Simulation summary

[r²SCAN] Sc4AuCu2Zn [R-3m]: atomic volume = 18.0 A^3/atom
[r²SCAN] RuRh2Al3 [P-3m1], on the lattice of RuNi2Al3: ⟨dNN⟩ = 2.511 Å, mean distance between the rhodium site and the 8 closest atoms = 2.520 Å
[M11-L] Ca4TeSF4 [Cmmm], +2.4% uniaxial strain along [010]: calculated direct band gap = 3.174 eV
[r²SCAN] HfNbCGe [P-3m1]: electronic density of states near the Fermi level (within about 0.2 eV) = 0.364 states/eV per atom
[PBEsol] Co5Ni4 [I4/mmm], +0.75% shear strain between [001] and [110]: ⟨dNN⟩ = 2.432 Å, shortest Ni–neighbor distance in the first coordination shell = 2.432 Å, maximum first-shell bond length around nickel = 2.469 Å
[r²SCAN] SrCo4P3 [P4/mmm]: crystal density = 6.071 g cm⁻³, ⟨dNN⟩ = 2.301 Å, lattice parameter a = 3.652 Å, c-axis length = 8.536 Å, mean distance between the cobalt site and the 4 closest atoms = 2.204 Å
[rVV10] C10H8Cl2F2N2Pt [P-1], at 1 GPa: atomic volume = 10.9 A^3/atom; vs experiment: C10H8Cl2F2N2Pt (P-1) at ambient pressure: volume = 11.95 Å³/atom (150 K, diffraction)
[r2SCAN+D3(BJ)] C10H6N2Se2 [P-1]: calculated bandgap = 0.48 eV